DFT-PBEsol gives GeZrO3 [P4mm] a V/N of 14 Å3/atom.
SCAN predicts that vacancy-ordered double perovskite Cs2PtCl6 (+1% uniaxial strain along [111], other dimensions held) has a theoretical band-gap energy of 2.4 eV. In the lab, unstrained Cs2PtCl6 (Fm-3m) shows an optical gap of 2.16 eV (powder).
PET-MAD-S 1.6 (machine-learned potential) gives Lu2ScCd9 [P-3m1] (remark: without LO-TO splitting) a highest phonon wavenumber at q = 0 (without LO–TO splitting) of 175 1/cm.
DFT-r2SCAN gives L12 AuAg3 [Pm-3m] (remark: doubtful: it includes the strain energy of another functional's geometry) a ΔE relative to R-3m of -26.24 meV per atom.
PET-OMat-S+D3(BJ) (machine-learned potential) gives InTaCl8 [P2] (remark: without LO-TO splitting) a highest phonon wavenumber at q = 0 (without LO–TO splitting) of 403 1/cm.
DFT-PBE predicts that GeHf2N4 [Pm] has a V/N of 15 Å3/atom.
DFT-r2SCAN gives NbW [Cmmm] (-0.75% uniaxial strain along [010]) a V/N of 17 Å3/atom.
RPBE predicts that Mo2N [R-3m] (+1.12% shear strain between [0001] and [1-100]) has a theoretical band-gap energy of 0.0 eV. As measured, unstrained Mo2N (phase not stated) has a band gap of 0 eV (a metal, no gap).
PBE+D3(BJ) gives HfZr2S5Se [P3m1] a ΔEf of -1.6 eV/atom.
DFT-PBEsol gives CoPd2Si6 [P-3m1] a V/N of 15 Å3/atom.
DFT-HSE06 gives SrSc2ZrO6 [R32] a theoretical band-gap energy of 4.7 eV.
MACE-MPA-0 (machine-learned potential) predicts that LuYNi2In [Amm2] (+2% biaxial strain in the (100) plane) has a V/N of 21 Å3/atom.
PET-OMat-S (machine-learned potential) gives SnCSi14 [P-42m] (remark: without LO-TO splitting) a highest phonon wavenumber at q = 0 (without LO–TO splitting) of 610 1/cm.
MACE-MPA-0 (machine-learned potential) gives ThNi5 [P6/mmm] a V/N of 14 Å3/atom. When it is measured, the volume is 13.96 Å³/atom (diffraction).
DFT-PBEsol gives β′-TaRu (+3.6% uniaxial strain along [100]) a V/N of 16 Å3/atom. In the lab, unstrained TaRu (P4/mmm) shows a volume of 15.37 Å³/atom (diffraction).
DFT (LDA) predicts that TiSn2S6 [P-3m1] (remark: doubtful: it includes the strain energy of another functional's geometry) has a ΔEf of -0.8 eV/atom.
DFT (LDA) gives In3NP2 [P3m1] a V/N of 21 Å3/atom.
HSE06@PBE gives Li2PbMgP2O8 [P-3] a theoretical band-gap energy of 6.4 eV.
DFT-r2SCAN gives MgZn2O3 [P3m1] (at 8 GPa) an electron band mass of 0.26 m_e.
DFT-r2SCAN predicts that an ultrathin sheet of GeSb2Te4 (+3% biaxial strain in its plane) has a theoretical band-gap energy of 0.2 eV.
DFT-PBEsol gives ordered Si0.5Sn0.5 [Fmmm] (-1.2% biaxial strain in the (010) plane) (remark: without LO-TO splitting) a highest phonon wavenumber at q = 0 (without LO–TO splitting) of 433 1/cm.
DFT-PBEsol predicts that ordered Pt2Ge0.75Si0.25 [Pmm2] has a density of states within about 0.4 eV of the Fermi energy of 0.436 states/eV per atom.
DFT-PBE gives BaPbZr2O6 [Amm2] an electron band mass of 0.67 m_e.
DFT-PBE gives NbSi3C3Sn [Cm] (on the lattice of GeSi3C3Sn) a density of states within about 0.2 eV of the Fermi energy of 0.395 states/eV per atom.
HSE06@PBE predicts that rock-salt AgCl (-1% biaxial strain in the (111) plane) has a theoretical lowest direct band-gap energy E_dir of 4.147 eV. In the lab, unstrained AgCl (Fm-3m) shows a smallest direct gap of 5.15 eV.
HSE06@PBE gives Ag2PbSnSe4 [I-4] (+3.38% shear strain between [110] and [001]) a theoretical lowest direct band-gap energy E_dir of 1.688 eV.
PET-OMat-S (machine-learned potential) predicts that RhCo [R-3m] has a ΔE relative to P-6m2 of 29.98 meV per atom.
Stillinger-Weber (force field) gives ordered Cd0.5Zn0.5S [Cm] a V/N of 22 Å3/atom.
PBE+D3(BJ) predicts that ordered MoS0.75Te1.25 [Pm] (-1.5% biaxial strain in the (001) plane) has a theoretical lowest direct band-gap energy E_dir of 0.860 eV.
RPBE predicts that SnWO5 [Pm] (remark: doubtful: it includes the strain energy of another functional's geometry) has a ΔEf of -1.6 eV/atom.
rev-vdW-DF2 predicts that In3Ga5Se6S2 [P3m1] (+1% biaxial strain in the (0001) plane) has a V/N of 26 Å3/atom.
PBE+D3(BJ) gives CuPt-ordered InP0.5As0.5 [R3m] (-1% uniaxial strain along [0001]) a V/N of 27 Å3/atom.